Mn₄Sb₂O₉ (P3c1); r2SCAN+U; calculated Eg^dir 0.91 eV; calculated fundamental gap including spin–orbit effects 0.86 eV
brannerite-type ZnV₂O₆; r2SCAN+U+rVV10; calculated Eg^dir 2.56 eV [experiment: smallest direct gap 2.6 eV (powder, diffuse reflectance)]